Calculated properties

We ran SevenNet-l3i5 (machine-learned potential) on LiZrRhSn (F-43m) and found that its frequency of the lowest Γ-point optical mode (negative values denote imaginary frequencies) is 136.1 cm^-1.
When Rb2PbCd2Se4 (C2/m) (+1% uniaxial strain along [010]) is calculated with WC, the cell volume per atom is 30 Å³ per atom.
We ran GGA-PBEsol on hafnon (hafnium(IV) silicate) (pressurized to 5 GPa) and found that its frequency of the lowest Γ-point optical mode (negative values denote imaginary frequencies) is 117.9 cm^-1, its isotropic average of the lattice thermal conductivity tensor at room temperature is 22.19 W m⁻¹ K⁻¹, its lattice thermal conductivity perpendicular to the c axis at room temperature is 22.18 W m⁻¹ K⁻¹, its c-axis phonon thermal conductivity κph at room temperature is 22.20 W m⁻¹ K⁻¹ and its lattice thermal conductivity (κxx + κyy + κzz)/3 at room temperature with one isotope per element is 22.33 W m⁻¹ K⁻¹. As measured, HfSiO4 (I41/amd) at ambient pressure has a thermal conductivity of 11 W/(m K) (polycrystal, 295 K) and a thermal conductivity of 13.3 W/(m K) (polycrystal, 97.6% dense, 303 K, laser flash and hot disk).
When InGaAlP₃ (C222₁, no. 20) is calculated with GW (G0W0 from r²SCAN), the theoretical minimum direct band gap is 2.242 eV.
We ran MACE-MPA-0 (machine-learned potential) on MgLiCuSnS₄ (I4̄, no. 82) and found that its B0 is 47 GPa.
When ordered CaS₀.₅Te₀.₅ (P4/mmm, no. 123) is calculated with PET-OMAD-S+D3(BJ) (machine-learned potential), the cell volume per atom is 26 Å³ per atom.
When Hf₂Ti₂C₃ (I4/mmm, no. 139) is calculated with r²SCAN, the phonon contribution to the basal-plane electrical resistivity at room temperature is 55.50 uOhm cm, the phonon-induced electrical resistivity in the c direction at room temperature is 42.69 uOhm cm, the total EPC strength λ is 0.369 and the electron mean free path (EMFP) at room temperature is 4.842 nm.
When La3AuGa2 (P4/mmm) is calculated with optPBE-vdW (remark: without LO-TO splitting), the highest Γ-point phonon frequency is 124 cm^-1.
When HfZr2Co3Zn3In3 (Imm2) (+0.5% biaxial strain in the (001) plane) is calculated with HSE06, the cell volume per atom is 16 Å³ per atom.
When Hg₂MgZn₃S₆ (Cm, no. 8) is calculated with MACE-MPA-0 (machine-learned potential), the polycrystalline transverse sound velocity is 2.120 km s⁻¹ and the ΘD (elastic) is 249.4 K.
When TaNO (C2/m) (-4.5% uniaxial strain along [001], other dimensions held) is calculated with GGA-PBEsol, the frequency of the lowest Γ-point optical mode (negative values denote imaginary frequencies) is 31.97 cm^-1, the average ε∞ is 7.584 and the directionally averaged long-wavelength refractive index is 2.754.
When SnGeSeTe (Pmc21) is calculated with r²SCAN+rVV10, the cell volume per atom is 28 Å³ per atom.
We ran WC on K₃Ag₃Sb₂ (R3̄m, no. 166) and found that its theoretical electronic band gap is 1.2 eV.
When ScHfTi4 (P-6) is calculated with r²SCAN, the calculated density is 5.993 g/cc, the mean nearest-neighbor separation is 2.924 angstrom, the a is 5.295 angstrom, the c-axis length is 4.734 angstrom, the mean bond length at the Ti site for 12-fold coordination is 2.999 angstrom and the mean bond length at the Hf site for 12-fold coordination is 3.013 angstrom.
When LaAgNiZn (R3m) is calculated with HSE06, the density of states N(E) averaged over approximately EF ± 0.2 eV is 0.497 states/eV per atom, the avg. Fermi velocity vF is 5.636 10⁵ m/s, the Voigt–Reuss–Hill shear modulus is 23.46 GPa, the VRH Young's modulus is 63.47 GPa, the elastic tensor component C11 is 111.4 GPa and the elastic tensor component C12 is 62.01 GPa.
When YRh2Ga2C (Fmmm) is calculated with GGA-PBEsol, the density of states N(E) averaged over approximately EF ± 0.4 eV is 0.617 states/eV per atom and the highest zone-center phonon frequency of the computed cell is 839.4 cm^-1.
We ran WC on ordered Mg₀.₅Cd₀.₅S (R3m, no. 160) and found that its cell volume per atom is 24 Å³ per atom.
When CaTl₂I₄ (C2/m, no. 12) (ε_[010] = -3.6%, uniaxial) is calculated with HISS, the theoretical electronic band gap is 3.4 eV.
We ran GGA-PBEsol on V₃Rh₂Pt (P4/mmm, no. 123) (remark: without LO-TO splitting) and found that its highest Γ-point phonon frequency is 291 cm^-1.
We ran r²SCAN on Na₂SrI₄ (C2/m, no. 12) and found that its calculated density is 3.737 g/cc, its mean nearest-neighbor separation is 3.157 angstrom, its a is 16.78 angstrom, its lattice constant b is 4.734 angstrom, its c-axis length is 7.920 angstrom and its conventional unit cell angle β is 115.0 deg.
We ran GGA-PBEsol on ScNi₂P₂ (P3̄m1, no. 164) (remark: without LO-TO splitting) and found that its highest Γ-point phonon frequency is 376 cm^-1.
We ran GGA-PBEsol on dibismuth triselenide (Bi₂Se₃) (P2₁/m, no. 11) and found that its heat of formation is -0.4 eV atom⁻¹. Experiment gives Bi2Se3 (R-3m) a formation enthalpy of -145.5 kJ/mol (298.15 K, selected average of experimental determinations).
We ran HSE12s on CoPdPt₂N (P4/mmm, no. 123) (remark: doubtful: it relaxed to a cell whose proportions differ from the given one's by over 8%) and found that its density of states N(E) averaged over approximately EF ± 0.2 eV is 0.289 states/eV per atom, its spin polarization P close to the Fermi level is -15.75 % and its largest atomic spin magnetic moment is 2.703 μ_B.
We ran MS2 on inverse Heusler Ti₂CoGa (remark: doubtful: it includes the strain energy of another functional's geometry) and found that its heat of formation is -0.3 eV atom⁻¹.
We ran PET-OMat-S (machine-learned potential) on Ru3Zn (P-6m2) (+2% biaxial strain in the (10-10) plane) and found that its E_strained − E_unstrained is 13.65 meV atom⁻¹ and its mean biaxial stress (tension positive) is 7.631 GPa.
We ran GGA-PBEsol on Na₂MgSiS₄ (I4̄2m, no. 121) and found that its theoretical electronic band gap is 3.1 eV.
We ran r²SCAN+D3(BJ)-ATM on PdPtGe (P6₃mc, no. 186) and found that its cell volume per atom is 16 Å³ per atom.
When ScRhAu₂ (P4/mmm, no. 123) is calculated with GGA-PBEsol (remark: without LO-TO splitting), the highest Γ-point phonon frequency is 230 cm^-1.
We ran MACE-MPA-0 (machine-learned potential) on MnCr₂CuN (P4/mmm, no. 123) and found that its elastic tensor component C44 is 86.58 GPa, its Hill-averaged Poisson ratio is 0.269, its longitudinal sound speed in the polycrystalline material is 6.421 km s⁻¹, its polycrystalline transverse sound velocity is 3.610 km s⁻¹ and its ΘD (elastic) is 539.1 K.
When CaMg₂PdPt (Cmcm, no. 63) is calculated with r²SCAN+rVV10, the cell volume per atom is 20 Å³ per atom.
When Sr3PbO4 (Pm-3m) is calculated with TASK, the hole effective mass (harmonic mean over directions) is 0.216 mₑ.
We ran r²SCAN on Pt₄Ni (I4/m, no. 87) and found that its theoretical electronic band gap is 0.0 eV.